First-principles data

| Formula | Symmetry | Case | Functional | Remark | Result | experimental value |
|---|---|---|---|---|---|---|
| B2 TiZn | - | - | PBE | doubtful: it includes the strain energy of another functional's geometry | formation energy per atom -0.18 eV atom⁻¹ | - |
| zinc-blende GaP | F-43m | (110) surface, 9.7 Å film | HSE06@PBE | - | E_vac − E_CBM 4.09 eV | electron affinity = 3.74 eV ((110) face, photoemission ionisation energy less the band gap) |
| Cd3STe2(100) surface | I-4m2 | thickness t = 6.8 Å | HSE06@PBE | - | E_vac − E_VBM 5.76 eV | - |
| rock-salt zinc oxide(001) surface | - | thickness t = 10.7 Å | WC | - | theoretical bandgap 0.78 eV | bulk ZnO (P63mc): band gap = 3.4 eV |
| MgAl2TiN4 | P-6m2 | - | PBEsol | - | bulk elastic modulus 186 GPa | - |
| GeSi5N8 | Pm | neutral missing nitrogen atom (V_N) (site 2 of 8), supercell of 28 atoms | PBE | - | total spin moment ms of the cell 0.992 μ_B; maximum site-projected spin moment 0.214 μ_B | - |
| GaAl2P3(010) surface | Cc | thickness t = 11.7 Å | PBE | - | E_vac − E_VBM 5.61 eV | - |
| Ga2Al2AsP3 | Fmm2 | - | GFN1-xTB (tight binding) | - | shear sound speed (polycrystalline) 3.207 km s⁻¹; elastic Debye temperature θD 378.7 K | - |
| indium nitride (InN) | - | (11-20) surface, thickness t = 9.0 Å | HSE06 | - | theoretical bandgap 1.13 eV | bulk InN (wurtzite, P63mc): band gap = 0.7 eV (298 K, approximate) |
| HfNbC2(11-20) surface | R-3m | thickness t = 9.7 Å | PBE | - | surface formation energy 3.31 J/m² | - |
| KTiPBr(11-20) surface | R3m | thickness t = 3.8 Å | LDA | - | E_vac − E_CBM 3.08 eV | - |
| rock-salt indium arsenide(001) surface | - | thickness t = 17.3 Å | PBE+D3(BJ) | - | theoretical bandgap 0.00 eV | bulk InAs (cubic, F-43m): band gap = 0.36 eV (300 K) |
| In2Ga2AsN3 | Pm | - | revPBE | - | average DOS within approximately ±0.4 eV of the Fermi level 0.111 states/eV per atom | - |
| LiCuO | I4/mmm | - | PBE | - | theoretical smallest valence-to-conduction band gap at the same k-point 1.754 eV | - |
| Zn2La | Fd-3m | neutral H interstitial, 24-atom cell | PBE | - | largest atomic shift in the host crystal 0.189 Å | - |
| LaCN2Cl | P21/m | - | PBEsol | - | theoretical bandgap 3.32 eV | - |
| CrBr3 | R-3 | - | rev-vdW-DF2 | - | maximum site-projected spin moment 2.905 μ_B | ordered moment = 2.74 μB (for Cr, extrapolated to 0 K, by neutron diffraction, on a powder) |
| WMoS2Se2 | P-6m2 | antimony-on-selenium substitution (Sb_Se), 1 out of 8 | rev-vdW-DF2 | doubtful: the moment doesn't fit the electron count, so bands are partly filled on this k-mesh | theoretical widest band gap in the vicinity of the Fermi level 0.299 eV; theoretical gap between the highest occupied and lowest unoccupied levels 0.000 eV | WMoS2Se2 (alloy, P63/mmc): optical gap = 1.74 eV (nanostructure, UV-Vis absorbance) |
| Ga3PAs2 | P3m1 | - | PBE | - | theoretical widest band gap in the vicinity of the Fermi level 0.857 eV; theoretical gap between the highest occupied and lowest unoccupied levels 0.857 eV | - |
| rock-salt lutetium nitride(001) surface | - | thickness t = 14.1 Å | PBE | - | E_vac − E_CBM 3.12 eV | - |
| TiTaGe2Si2 | F222 | - | PBEsol | - | formation energy per atom -0.50 eV atom⁻¹ | - |
| monoclinic hafnia(010) surface | - | thickness t = 7.8 Å | PBE | doubtful: it includes the strain energy of another functional's geometry | surface formation energy 2.58 J/m² | - |
| Na2Zn2S3 | P21/c | - | PBE | doubtful: it includes the strain energy of another functional's geometry | formation energy per atom -0.91 eV atom⁻¹ | - |
| HfZr3N4 | R-3m | tin-on-zirconium substitution (Sn_Zr) (site 2 of 2), 1 out of 12 | SCAN | doubtful: it includes the strain energy of another functional's geometry | energy of substitution 6.97 eV | - |